DFT results

Task: estimate the r²SCANh result for CdHgTe2 [Cm].
Answer: computed smallest direct gap 0.670 eV

Task: estimate the MACE-MPA-0 (machine-learned potential) result for rhombohedral BiFeO3 [R3c] (+2.4% biaxial strain in the (0001) plane).
Answer: volume 13.6 Å³/atom
Experimentally, unstrained BiFeO3 (R3c) has a volume of 12.48 Å³/atom (diffraction).

Q: What does LDA give for sodium antimonide [Pmm2, orthorhombic] (under an applied pressure of 4 GPa) (remark: doubtful)?
A: The density of states within about 0.2 eV of the Fermi level is 0.189 states/eV per atom and the mean Fermi velocity is 7.721 10⁵ m/s.

Q: What does GGA-PBEsol give for orthorhombic LaScO3 [Pnma]?
A: The lattice constant a is 5.764 Å, the lattice constant b is 8.039 Å, the lattice constant c is 5.639 Å, the density is 5.894 g/cm³ and the mean distance to the nearest neighbour is 2.144 Å.
When it is measured, a = 5.794, b = 8.095, c = 5.678 Å (295 K, on the paper's own axes) and the density is 5.786 g/cm³ (perovskite, from unit-cell volume).

Q: What does SCAN give for cubic aluminum arsenide (uniaxial [001] strain of +2.4%, laterally clamped)?
A: The computed smallest direct gap is 2.279 eV.
In the lab, unstrained AlAs (zincblende, F-43m) shows a smallest direct gap of 3.1 eV (low temperature).

Task: estimate the GW (G0W0 from PBE) result for alpha-quartz SiO2 [P3221] (+1% biaxial strain in the (0001) plane).
Answer: computed band gap 8.80 eV
In the lab, unstrained SiO2 (quartz, P3121) shows a band gap of 9.0 eV (approximate).

Task: estimate the PET-OMat-S (machine-learned potential) result for CoPt2Ni9 [P4/mmm, tetragonal].
Answer: bulk modulus 203 GPa

Task: estimate the MACE-MPA-0 (machine-learned potential) result for HfTiN2 [P3m1, trigonal].
Answer: formation energy -1.79 eV/atom